natrotantite (Na2Ta4O11) / B3LYP / cell volume per atom 12.3 A^3/atom; vs lab value: volume 11.92 Å³/atom (293 K, diffraction)
pyrite FeS2 (Pa-3), on the r2SCAN structure / diffusion Monte Carlo / energy required to separate the solid into free neutral atoms 3.17 eV/atom; vs lab value: cohesive energy 3.92 eV per atom (pyrite)
vanadium oxide (V6O13) (C2/m) / vdW-DF3-opt2 / V spin moment 0.62 μB / O spin moment 0.10 μB
211 MAX phase Nb2AlC / BEEF-vdW / orientation-averaged shear modulus G 116 GPa / polycrystalline Young's modulus E 285 GPa / polycrystalline Poisson's ratio ν 0.231 / stiffness matrix element C11 313 GPa / stiffness matrix element C12 94.6 GPa / stiffness matrix element C13 119 GPa; vs lab value: shear modulus 117 GPa, Young's modulus 286 GPa (polycrystal, ultrasonic speeds of sound), Poisson's ratio 0.21
rock-salt CaS (Fm-3m) / MACE-MPA-0 (a learned potential that was trained on PBE), at its own relaxed structure and not DFT's / formation energy from the elements -2.15 eV/atom; vs lab value: formation enthalpy -460.2 kJ/mol (298 K)
platinum silicide (Pt2Si) (I4/mmm) / HSE06 hybrid DFT / cell volume per atom 15.3 A^3/atom; vs lab value: volume 15.49 Å³/atom (diffraction)
BiVO2(SeO3)2 (P2_1/c) / HSE06, corrected for spin-orbit coupling (remark: it relaxed far from the starting structure) / computed minimum direct band gap 3.86 eV
srebrodolskite (Ca2Fe2O5) / PBE+D3 / formation energy from the elements -2.15 eV/atom; vs lab value: formation enthalpy -511.3 kcal/mol (298 K)
ZnB12O14(OH)10 (P2_1/c) / optB86b-vdW / computed E_gap 5.83 eV
CdMoTeO6 (P-42_1m), on the r2SCAN+rVV10 structure / r2SCANh / computed minimum direct band gap 4.27 eV; vs lab value: band gap 3.59 eV (tetragonal)
TiOCl (Pmmn) / r2SCAN0 / bulk modulus B0 31 GPa; vs lab value: bulk modulus 31 GPa (orthorhombic layered oxyhalide, ambient-pressure phase, 300 K, synchrotron x-ray powder diffraction)
orthorhombic Cr3C2 / PET-OMat (a learned potential that was trained on PBE), at its own relaxed structure and not DFT's / cell volume per atom 8.7 A^3/atom; vs lab value: volume 8.98 Å³/atom (diffraction)